DFT results

Ti4PdInC2 (space group P-6m2, hexagonal) (constrained to the Ti4CuInC2 lattice) was studied in PBEsol, where its mean density of states in a window of roughly ±0.2 eV centred on E_F equals 0.693 states/eV per atom.
Within TM, Sn3PbCl8 (space group Cm, monoclinic) is found to have a hole effective mass m_h* harmonically averaged over directions of 1.667 m_0.
Within LDA, Pt5Au (space group P4/mmm, tetragonal) (ε_biax = +2.4% in the (001) plane) is found to have a mean density of states in a window of roughly ±0.2 eV centred on E_F of 1.403 states/eV per atom and a mean biaxial stress (tension positive) of 2.863 GPa.
Within HSE06, Zr5Zn (space group P-62m, hexagonal) is found to have a frequency of the lowest Γ-point optical mode (negative values denote imaginary frequencies) of 57.42 cm-1.
SiO2 (space group P2_1, monoclinic) (at 8 gigapascals) was studied in HSE06+BSE, where its E_b (lowest direct exciton) equals 1.028 eV and its n_BSE(589 nm) equals 1.638. Experimentally, SiO2 (quartz, P3121) at ambient pressure has a refractive index of 1.553 (at 589.3 nm, 293 K). Experimentally, SiO2 (α-quartz, P3121) at ambient pressure has an exciton binding energy of 0.6 eV (single crystal, approximate, absorption edge minus first exciton peak).
Within optB88-vdW, Ta2NbSb (space group Ama2, orthorhombic) (remark: doubtful: it includes the strain energy of another functional's geometry) is found to have a heat of formation of -0.10 eV atom⁻¹.
NiSnF6 (space group R-3, rhombohedral) (-3% uniaxial strain parallel to [0001]) was studied in HSE06, where its calculated bandgap equals 5.37 eV.
Within r2SCAN, FeIrSi2 (space group P4/mmm, tetragonal) is found to have a heat of formation of -0.22 eV atom⁻¹.
Within LAK, SrSn3S4 (space group R-3m, rhombohedral) is found to have a V/N of 27.1 Å^3/atom.
ordered VCoSi0.25Ge0.75 (space group P-43m, cubic) (at 8 gigapascals) was studied in revM11, where its calculated minimum direct band gap equals 6.460 eV.
Within r2SCAN+rVV10, HfRhCuSi2 (space group I-4m2, tetragonal) is found to have a heat of formation of -0.71 eV atom⁻¹.
Within HSE06, CrB-type ScSi is found to have a V/N of 18.0 Å^3/atom.
Ba2Au2SnAs (space group P-6m2, hexagonal) was studied in PBEsol, where its frequency of the lowest Γ-point optical mode (negative values denote imaginary frequencies) equals 41.52 cm-1, its basal-plane ρ_e-ph at 300 K equals 83.05 micro-ohm cm, its 300 K lattice-scattering resistivity along c equals 1303 micro-ohm cm, its λ equals 0.705 and its electron mean free path at 300 K equals 3.333 nm.
WPt3 (space group P6_3/mmc, hexagonal) was studied in MACE-MPA-0 (machine-learned potential), where its V/N equals 15.4 Å^3/atom.
Within SG4, LaIr5Al2 (space group I4/mmm, tetragonal) is found to have a frequency of the lowest Γ-point optical mode (negative values denote imaginary frequencies) of 81.24 cm-1.
Within r2SCAN, MoRh2Zn (space group I4/mmm, tetragonal) is found to have a mean density of states in a window of roughly ±0.2 eV centred on E_F of 0.608 states/eV per atom, an average band velocity magnitude at E_F of 3.375 10⁵ m/s, a ħω_p (directional average) of 3.989 eV, an ω_p (basal plane) of 3.967 eV, an ω_p ∥ c of 4.033 eV and a (ρλ)_avg over directions of 13.55 10⁻¹⁶ Ω m².
rocksalt GeTe was studied in LDA, where its V/N equals 25.5 Å^3/atom. Experiment gives it a volume of 27.16 Å³/atom (diffraction).
Cd4Hg2S3TeSe2 (space group Cm, monoclinic) was studied in LDA, where its calculated bandgap equals 0.00 eV.
Sr2As2O2S3 (space group C2/m) was studied in PBEsol, where its bulk modulus B_0 equals 46 GPa.
Within vdW-DF, Sr2Au2Zn3Si3 (space group C2, monoclinic) is found to have a mean density of states in a window of roughly ±0.4 eV centred on E_F of 0.372 states/eV per atom.
Within PBEsol+D3(BJ), Cs2AlH5 (space group P4/mmm, tetragonal) is found to have a C13 of 12.81 GPa, a C33 of 63.21 GPa, a C44 of 25.92 GPa, an isotropic Poisson ratio (VRH) of 0.185, an isotropic aggregate V_P of 3.715 km s⁻¹ and an isotropic aggregate V_S of 2.309 km s⁻¹.
Ge13C (space group I-4m2, tetragonal) (ε_biax = -2% in the (001) plane) was studied in HISS (remark: doubtful), where its calculated minimum direct band gap equals 0.306 eV.
Within PBEsol, Na2Li4PSb (space group Pmm2) (remark: doubtful) is found to have an average high-frequency dielectric constant of 7.941 and a static refractive index n(0) averaged over directions of 2.818.
Within rVV10, 1T-TaS2 (space group P-3m1, trigonal) (ε_biax = +2.4% in the (0001) plane) is found to have a frequency of the lowest Γ-point optical mode (negative values denote imaginary frequencies) of 184.0 cm-1.